Simulation summary

We ran PBEsol on IrNi<sub>5</sub> in P-62m, no. 189 ((0001) biaxial strain, ε = -0.75%) and found that its atomic volume is 11 Å³/atom.

We ran PBEsol on scheelite-type BaWO<sub>4</sub> in I4<sub>1</sub>/a, no. 88 and found that its atomic volume is 17 Å³/atom.

We ran rVV10 on C<sub>2</sub>H<sub>7</sub>ClN<sub>4</sub>O<sub>5</sub> in P2<sub>1</sub>/c, no. 14 and found that its atomic volume is 9 Å³/atom.

We ran r²SCAN on Ba<sub>4</sub>Cu<sub>8</sub>SnBiAs<sub>6</sub> in I-42m, no. 121 and found that its atomic volume is 21 Å³/atom.

When LaAg<sub>2</sub>O<sub>4</sub> in I4<sub>1</sub>/a, no. 88 ((001) biaxial strain, ε = -0.75%) is calculated with SG4, the atomic volume is 13 Å³/atom.

We ran PBEsol on Mg<sub>2</sub>AuInS<sub>4</sub> in Fmm2, no. 42 and found that its atomic volume is 23 Å³/atom.

When C<sub>10</sub>H<sub>8</sub>Cl<sub>2</sub>F<sub>2</sub>N<sub>2</sub>Pt in P-1, no. 2 (at p = 1.5 GPa) is calculated with HSE06+D3(BJ), the atomic volume is 11 Å³/atom. When C10H8Cl2F2N2Pt (P-1) at ambient pressure is measured, the volume is 11.95 Å³/atom (150 K, diffraction).

When TlSbTe<sub>2</sub> in R-3m, no. 166 (at p = 4.5 GPa) is calculated with r²SCAN, the atomic volume is 31 Å³/atom. Experiment gives TlSbTe2 (R-3m) at ambient pressure a volume of 32.93 Å³/atom (diffraction).

When ScIr<sub>2</sub>In in Fm-3m, no. 225 is calculated with HSE06, the atomic volume is 16 Å³/atom.

We ran HSE06 on WMo<sub>10</sub> in C2/m, no. 12 and found that its atomic volume is 15 Å³/atom.

When InSbSTe<sub>2</sub> in Cm, no. 8 is calculated with vdW-DF-C09, the atomic volume is 28 Å³/atom.

We ran SevenNet-l3i5 (machine-learned potential) on Cu<sub>2</sub>Ni<sub>3</sub>Sn<sub>2</sub> in C2/m, no. 12 (at p = 9 GPa) and found that its atomic volume is 15 Å³/atom.